{"formula": "orthorhombic zinc aluminate", "sg": "Cmcm, no. 63", "xc": "r2SCAN", "volume [Å³/atom]": 8.6, "measured": "ZnAl2O4 (Fd-3m): volume = 9.44 Å³/atom (diffraction)"}
{"formula": "tetragonal Ir2FeCr5N2", "sg": "I4/mmm, no. 139", "xc": "HSE06", "density of states within about 0.4 eV of the Fermi level [states/eV per atom]": 0.442, "spin polarisation near the Fermi level [%]": 32.83, "largest spin moment on one atom [μB]": 3.462}
{"formula": "monoclinic Cu4Cs4Te3Se", "sg": "Cm, no. 8", "case": "-1.5% uniaxial strain parallel to [100]", "xc": "r2SCAN", "longest distance from Se to its first shell of neighbours [Å]": 2.270, "mean transverse strain [%]": 0.443}
{"formula": "trigonal CdSrO2", "sg": "P3_121, no. 152", "xc": "LDA", "formation energy [eV/atom]": -2.08}
{"formula": "Nb3V", "sg": "Cmcm", "xc": "r2SCAN", "calculated band gap [eV]": 0.00}
{"formula": "orthorhombic YInSc3N5", "sg": "Imm2, no. 44", "xc": "TASK", "calculated band gap [eV]": 1.47}
{"formula": "tetragonal Zn2ZrHf", "sg": "P4/mmm, no. 123", "xc": "HSE06", "lowest optical phonon at the zone centre (negative if imaginary) [cm⁻¹]": 114.3}
{"formula": "V5Ni", "sg": "Cmmm", "case": "at 3 GPa", "xc": "N12", "volume [Å³/atom]": 12.3}